Computed values

Compound; Symmetry; System; Theory; Remark; Result; expt.
B2 ScCd; Pm-3m; -; linear response in PBEsol; -; electron-phonon mass enhancement parameter λ 0.25; -
Ta7Ga; Im-3m; -; r²SCAN; -; magnetic moment 0.00 μ_B/atom; -
cubic Ir4BeAl3; Im-3m, #229; -; r²SCAN; -; κe at 300 K 390 W/(m·K); -
monoclinic Ba3SnSi2O9; C2/c, #15; -; HSE; -; calculated minimum vertical gap between the valence and conduction bands 4.84 eV; -
tetragonal RbBrCl; I4/mmm, #139; -; r2SCAN+rVV10; -; calculated band-gap energy 2.66 eV; -
hexagonal Rh6In2Sn3B2; P-62m, #189; -; r²SCAN; -; "net transport spin polarization along the majority-spin direction 0.0 %; ħω_p (minimum over directions) 3.33 eV; plasma frequency maximized over polarization directions 4.05 eV; product of bulk resistivity and electron mean free path 21.1 10⁻¹⁶ Ω m²; minimum ρλ over the transport axes 16.2 10⁻¹⁶ Ω m²; resistivity–mean free path product along the least favorable axis 24.9 10⁻¹⁶ Ω m²"; -
cubic barium cerium oxide; -; -; r2SCAN+rVV10; -; heat of formation -3.43 eV per atom; BaCeO3 (Pnma): formation enthalpy = -1690 kJ/mol (298.15 K, solution calorimetry in HCl + KI)
trigonal Cs2LiRhBr6; P-3m1, #164; -; r2SCAN+rVV10; -; "density ρ 4.70 g/cm^3; energy above the convex hull of competing phases -19 meV atom⁻¹; cohesive energy Ec 3.24 eV per atom"; -
tetragonal ScHfNiRh5; P4/mmm, #123; -; r²SCAN; the magnetic order is undecided; magnetic moment 0.04 μ_B/atom; -
orthorhombic Ru3Al2B2; Cmmm, #65; -; r²SCAN; -; "density ρ 8.08 g/cm^3; energy above the convex hull of competing phases 81 meV atom⁻¹; cohesive energy Ec 6.01 eV per atom; D(EF) 0.35 per eV per atom"; -
CrVO4-type indium orthophosphate; -; -; HSE; -; calculated band-gap energy 4.53 eV; band gap = 4.5 eV (orthorhombic)
tetragonal Cs2RhH5; P4/mmm, #123; -; r²SCAN; -; "energy separation between the highest and second-highest valence bands at the VBM k-point 0.00 eV; smallest splitting between the lowest and next conduction bands near the conduction band minimum 1.80 eV; closest approach in energy of the top valence band to the next lower band around the VBM 0.00 eV; conduction-band complexity factor 6.6"; -
monoclinic Ba2ZrTiS6; P2_1/c, #14; -; HSE; -; calculated band-gap energy 1.21 eV; -
hexagonal YbCdPb; P-62m, #189; -; r²SCAN; -; magnetic moment 0.00 μ_B/atom; -
PdIn4; P4/mcc; -; r2SCAN+rVV10; -; "density ρ 8.19 g/cm^3; energy above the convex hull of competing phases 74 meV atom⁻¹; cohesive energy Ec 3.24 eV per atom; D(EF) 0.36 per eV per atom"; -
hexagonal DyPt3Be2; P6/mmm, #191; -; r²SCAN; -; atomic volume 14.8 Å³/atom; -
tetragonal Sc2Rh2H; P4/mmm, #123; -; r²SCAN; -; heat of formation -0.88 eV per atom; -
Li8TiO6; P63cm; temperature: 300; Boltzmann equation in PET-MAD, on a structure that the potential relaxed and DFT didn't; -; "mean LTC at 300 K (phonon Boltzmann equation, machine-learned force field) 5.77 W/(m·K); mean phonon thermal conductivity κph at 300 K for isotopically pure material (Boltzmann transport, machine-learned force field) 5.92 W/(m·K); MLIP-BTE average phonon linewidth normalized by frequency at 300 K 3.0 %; coherence fraction κC/κL at 300 K (MLIP, BTE) 12 %; relative contribution of four-phonon processes to the scattering of heat-carrying modes at 300 K, from the Boltzmann transport equation with a machine-learned potential 10 %; mean free path above which phonons carry half of the heat at 300 K (Boltzmann transport, machine-learned potential) 25.9 nm"; -
monoclinic Sn2OBrF; C2/m, #12; -; rev-vdW-DF2; -; magnetic moment 0.00 μ_B/atom; -
rhombohedral Cs8Ta7SbF48; R3, #146; -; r²SCAN; -; heat of formation -3.43 eV per atom; -
Na3AuS2; R-3c; -; r2SCAN, of the electrons alone, at long wavelengths; -; "birefringence δ 0.396; real part of the refractive index 2.010"; -
calcium metaborate(I); -; -; HSE; -; atomic volume 11.2 Å³/atom; volume = 10.98 Å³/atom (diffraction)
tetragonal TlGaSe2 (thallium gallium selenide); I4/mcm, #140; -; r²SCAN; -; "density ρ 6.72 g/cm^3; energy above the convex hull of competing phases 13 meV atom⁻¹; cohesive energy Ec 3.18 eV per atom"; density = 6.72 g/cm³ (TlSe type, high-pressure form II, directly measured density)
NaYS2; R-3m; -; r²SCAN; -; heat of formation -2.15 eV per atom; -